{"compound": "CoFe3", "space_group": "Pmma, orthorhombic", "system": "(100) slab, 4.0 Å thin film", "method": "DFT (PBEsol)", "surface energy σ [J/m2]": 2.75}
{"compound": "HfGeSi4N8", "space_group": "Pm, monoclinic", "method": "MACE-MPA-0 (machine-learned potential)", "E_f [eV atom⁻¹]": -0.97}
{"compound": "tetragonal barium tetrafluorostannate", "system": "2D sheet, layer count 2", "method": "PBE0@PBE", "VBM depth below vacuum [eV]": 6.66}
{"compound": "InAlAsSb", "space_group": "R3m", "system": "Se substituting for As, 1 in 7", "method": "DFT (r2SCAN)", "remark": "doubtful", "density of electronic states g(E) within roughly 0.4 eV on either side of the Fermi level [states/eV per atom]": 0.126}
{"compound": "wurtzite InSb", "space_group": "P63mc", "system": "(11-20) surface, 4.7 Å film", "method": "PET-OMat-S+D3(BJ) (machine-learned potential)", "surface energy σ [J/m2]": 0.46}
{"compound": "Si3C", "space_group": "R3m, rhombohedral", "system": "(11-20) slab, 13.2 Å thin film", "method": "DFT (r2SCAN)", "density of electronic states g(E) within roughly 0.2 eV on either side of the Fermi level [states/eV per atom]": 0.205}
{"compound": "lautite (CuAsS)", "space_group": "Pnma", "system": "(100) surface, 16.9 Å film", "method": "r²SCAN+SOC", "CBM depth below vacuum [eV]": 4.21}
{"compound": "tetragonal barium peroxide", "space_group": "I4/mmm, tetragonal", "system": "(001) slab, 6.9 Å thin film", "method": "HSE06@PBE", "theoretical minimum vertical band gap [eV]": 4.187}
{"compound": "BaCaRu2O6", "space_group": "Fm-3m", "method": "hybrid DFT (HSE06)", "theoretical band gap [eV]": 0.00}
{"compound": "CoPtNi", "space_group": "P3m1", "method": "DFT (PBEsol)", "polycrystalline P-wave velocity [km s⁻¹]": 5.336, "transverse elastic wave velocity in the polycrystal [km s⁻¹]": 2.863, "Debye temperature (elastic) [K]": 412.6}
{"compound": "zinc-blende AlP", "space_group": "F-43m", "method": "DFT (LDA)", "cell parameter a [angstrom]": 5.437, "theoretical density [g/cm^3]": 2.396, "mean nearest-neighbor separation [angstrom]": 2.354, "mean P–neighbor distance (4 nearest neighbors) [angstrom]": 2.354, "observed": "a = 5.451 Å (cubic), density 2.38 g/cm³ (zincblende)"}
{"compound": "ilmenite-type nickel titanium oxide", "system": "(0001) slab, 13.8 Å thin film", "method": "PBEsol+U", "largest single-site spin moment (m_max) [Bohr magnetons]": 1.702}
{"compound": "Au4ZrHf", "space_group": "C2/m, monoclinic", "method": "PET-OMAD-S (machine-learned potential)", "G_VRH [GPa]": 38.67, "Hill Young's modulus E_H [GPa]": 107.3, "ν_VRH": 0.387, "polycrystalline P-wave velocity [km s⁻¹]": 3.598, "transverse elastic wave velocity in the polycrystal [km s⁻¹]": 1.545, "Debye temperature (elastic) [K]": 198.1}
{"compound": "Zn3Cd2Se2Te3", "space_group": "R3m, rhombohedral", "method": "MACE-MPA-0 (machine-learned potential)", "bulk elastic modulus [GPa]": 43}
{"compound": "hexagonal iron monotelluride", "space_group": "P6_3/mmc, hexagonal", "method": "DFT (PBEsol)", "average volume per atom [A^3/atom]": 17.3, "observed": "volume 17.67 Å³/atom (diffraction)"}
{"compound": "AlInSb2", "space_group": "P3m1, trigonal", "system": "(11-20) slab, 6.7 Å thin film", "method": "DFT (PBEsol)", "VBM depth below vacuum [eV]": 4.98}
{"compound": "SiSn", "space_group": "P6_3/mmc, hexagonal", "system": "(11-20) slab, 3.8 Å thin film", "method": "DFT (PBEsol)", "mean nearest-neighbor separation [angstrom]": 2.727, "film thickness t from the outermost nuclear positions [angstrom]": 2.556, "shortest interatomic contact [angstrom]": 2.727}
{"compound": "1H-AlCaSi", "system": "Sn substitutional on Si, 1 in every 8 substituted", "method": "DFT (PBEsol)", "remark": "doubtful: it includes the strain energy of another functional's geometry", "substitution energy E_sub [eV]": 0.27}
{"compound": "palladium", "space_group": "Fm-3m, cubic", "system": "substitutional Ir atom, 1 in every 27 substituted", "method": "DFT (LDA)", "remark": "doubtful: it includes the strain energy of another functional's geometry", "substitution energy E_sub [eV]": 0.47}
{"compound": "Pb2Sn2SeS3", "space_group": "P4/mmm, tetragonal", "method": "DFT (PBE)", "E_f [eV atom⁻¹]": -0.45}
{"compound": "Cd8Se4Te3S", "space_group": "R3m, rhombohedral", "method": "DFT (PBE)", "remark": "doubtful: the gap is so narrow that the bands may be inverted", "electron effective mass [m_0]": 0.04}
{"compound": "CdPbTe2", "space_group": "R-3m, rhombohedral", "system": "(11-20) slab, 4.4 Å thin film", "method": "DFT (PBE)", "remark": "doubtful: it includes the strain energy of another functional's geometry", "surface energy σ [J/m2]": 0.09}
{"compound": "silicon carbide", "space_group": "Pm, monoclinic", "method": "DFT (PBE)", "E_f [eV atom⁻¹]": 0.44, "observed": "SiC (phase not stated): formation enthalpy -15 kcal/mol (298 K)"}
{"compound": "cubic germanium monotelluride", "space_group": "Fm-3m, cubic", "method": "DFT (r2SCAN)", "remark": "doubtful: it includes the strain energy of another functional's geometry", "E_f [eV atom⁻¹]": 0.00, "observed": "GeTe (R3m): formation enthalpy -49.5 kJ/mol (powder, 298 K)"}